Gd₃CuO₆ (P1̄, no. 2) by r²SCAN+U → volume 13.4 Å^3/atom
Ga₃O₂N (Pmma, no. 51) by r²SCAN → volume 13.0 Å^3/atom
MnFe₂IrO₆ (P1̄, no. 2) by r²SCAN+U → volume 11.0 Å^3/atom
orthorhombic SrZrO₃ (Pnma, no. 62) by r²SCAN → volume 13.9 Å^3/atom [experimental value: volume 13.79 Å³/atom (diffraction)]
CuSi₂ (P3̄m1, no. 164) by r²SCAN → volume 16.4 Å^3/atom
pyrolusite (MnO₂) by HSE → volume 9.1 Å^3/atom [experimental value: volume 9.25 Å³/atom (diffraction)]
N2S3Cl (Pbca) by HSE06+D3 → volume 18.7 Å^3/atom [experimental value: volume 19.44 Å³/atom (diffraction)]
Rb₂KI₂ (P3m1, no. 156) by rev-vdW-DF2 → volume 55.4 Å^3/atom